{"compound": "ZnSnO2", "space_group": "P4mm", "method": "LDA", "conduction-band effective mass [m_e]": 0.47}
{"compound": "Hf2 O6 Sn1 Sr1", "space_group": "P4/mmm, #123", "method": "r²SCAN", "conduction-band effective mass [m_e]": 0.85}
{"compound": "Mg3 O4 Zn1", "space_group": "C2/m, #12", "system": "ordered C2/m structure with 42% unlike-atom pairs", "method": "MACE-MPA-0 (machine-learned potential)", "mean atomic volume [Å3/atom]": 9.8}
{"compound": "Sn3GeSSe7", "system": "sheet, +1% biaxial strain in its plane", "method": "PBE+D3(BJ)", "remark": "doubtful", "CBM depth below vacuum [eV]": 5.60}
{"compound": "B2 TiZn", "space_group": "Pm-3m, #221", "method": "GGA-PBEsol", "remark": "without LO-TO splitting", "maximum zone-center phonon frequency (no LO-TO splitting) [cm-1]": 234}
{"compound": "C14 SrMg2", "space_group": "P63/mmc", "measured": "volume 31.40 Å³/atom (diffraction)", "method": "r²SCAN", "mean atomic volume [Å3/atom]": 31.3}
{"compound": "macedonite (PbTiO3)", "system": "+0.5% (001) biaxial strain", "measured": "unstrained PbTiO3 (P4mm): volume 12.68 Å³/atom (298 K, diffraction)", "method": "GGA-PBEsol", "mean atomic volume [Å3/atom]": 12.6}
{"compound": "Pb5S3Te2", "space_group": "R-3m", "system": "+1.6% biaxial strain in the (0001) plane", "method": "GGA-PBE", "calculated energy band gap [eV]": 0.55}
{"compound": "Ba1 Cd2 O3", "space_group": "Cmmm, #65", "system": "at a pressure of 2 GPa", "method": "MACE-MPA-0 (machine-learned potential)", "mean atomic volume [Å3/atom]": 18.2}
{"compound": "MgSb2", "space_group": "P21/m", "method": "GGA-PBEsol", "a-axis length [Å]": 4.579, "b-axis lattice constant [Å]": 4.033, "lattice parameter c [Å]": 8.443, "crystal density [g/cc]": 5.712, "mean nearest-neighbor separation [Å]": 2.929, "lattice parameter β (conventional cell) [°]": 93.03}
{"compound": "Cu1 In1 O2", "space_group": "P3m1, #156", "system": "[0001] axis strained uniaxially by +1%", "measured": "unstrained Cu1 In1 O2 (R-3m): volume 13.60 Å³/atom (diffraction)", "method": "GGA-PBEsol", "mean atomic volume [Å3/atom]": 13.7}
{"compound": "As3 Ga2 In1", "space_group": "Imm2, #44", "method": "GFN1-xTB (tight binding)", "mean atomic volume [Å3/atom]": 24.4}
{"compound": "Ba2 Cu2 P1 Sb1", "space_group": "P-6m2, #187", "system": "+2% (0001) biaxial strain", "method": "PBE+D4", "remark": "doubtful", "density of electronic states g(E) within roughly 0.2 eV on either side of the Fermi level [states/eV per atom]": 0.168}
{"compound": "wurtzite SiGe", "space_group": "P63mc, #186", "method": "r²SCAN", "a-axis length [Å]": 3.903, "lattice parameter c [Å]": 6.452, "crystal density [g/cc]": 3.929, "mean nearest-neighbor separation [Å]": 2.396, "smallest first-neighbour distance of silicon [Å]": 2.396, "first-shell Si bond distance (max.) [Å]": 2.413}
{"compound": "Cl2 Fe1", "system": "atomically thin sheet", "method": "LDA", "density of electronic states g(E) within roughly 0.2 eV on either side of the Fermi level [states/eV per atom]": 0.915, "spin polarization near the Fermi level [%]": -100, "highest spin moment of any atom [μ_B]": 3.458}
{"compound": "PbMgSeTe", "space_group": "P3m1", "method": "WC", "conduction-band effective mass [m_e]": 0.40}